monoclinic V$_{6}$AuGa [C2/m] by DFT-r2SCAN => saturation magnetization 0.060 T, spin polarisation P(E$_{F}$) 19 %
orthorhombic W$_{5}$Mo$_{6}$Cr [Immm] by DFT-r2SCAN => saturation magnetization 0.017 T, spin polarisation P(E$_{F}$) -2 %
monoclinic PaTiBr$_{6}$ [C2/m] by r2SCAN+U+rVV10 => saturation magnetization 0.14 T
Cs3WF7 [P4/mbm] by r2SCAN+U => saturation magnetization 0.10 T
cubic MnFeCoSi [F$\bar{4}$3m] by DFT-r2SCAN => saturation magnetization 1.64 T, spin polarisation P(E$_{F}$) -26 %; vs experiment: saturation moment per atom = 1.012 μB (5 K, SQUID magnetometry)
tetragonal Y$_{5}$Ir$_{4}$Sn [P4/mmm] by DFT-r2SCAN => saturation magnetization 0.004 T, spin polarisation P(E$_{F}$) 7 %
CoNi2Pt3 [Cmmm] by DFT-r2SCAN => saturation magnetization 0.75 T, spin polarisation P(E$_{F}$) -65 %
TlGaPaCl6 [P-31c] by r2SCAN+rVV10 => saturation magnetization 0.039 T
orthorhombic Ca$_{3}$MnN$_{4}$ [Pmn2$_{1}$] by DFT-r2SCAN => saturation magnetization 0.094 T, spin polarisation P(E$_{F}$) 100 %
tetragonal Ba$_{2}$LaTeO$_{6}$ [I4/m] by DFT-r2SCAN => saturation magnetization 0.035 T, spin polarisation P(E$_{F}$) 18 %
tetragonal Mn$_{6}$GaSnC$_{2}$ [P4/mmm] by DFT-r2SCAN => saturation magnetization 0.003 T, spin polarisation P(E$_{F}$) -3 %
tetragonal V$_{4}$MnRh$_{5}$ [P4/mmm] by DFT-r2SCAN => saturation magnetization 0.003 T, spin polarisation P(E$_{F}$) 2 %
triclinic BaCoRuO$_{5}$ [P$\bar{1}$] by r2SCAN+U => saturation magnetization 0.11 T
monoclinic Tl$_{3}$Cr$_{2}$PuS$_{6}$ [C2/m] by DFT-r2SCAN => saturation magnetization 0.47 T, spin polarisation P(E$_{F}$) 100 %
Ni14AlP [P4/mmm] by DFT-r2SCAN => saturation magnetization 0.53 T, spin polarisation P(E$_{F}$) -74 %
cubic Sr$_{12}$Pd$_{6}$Bi [Im$\bar{3}$] by DFT-r2SCAN => saturation magnetization 0.029 T, spin polarisation P(E$_{F}$) 14 %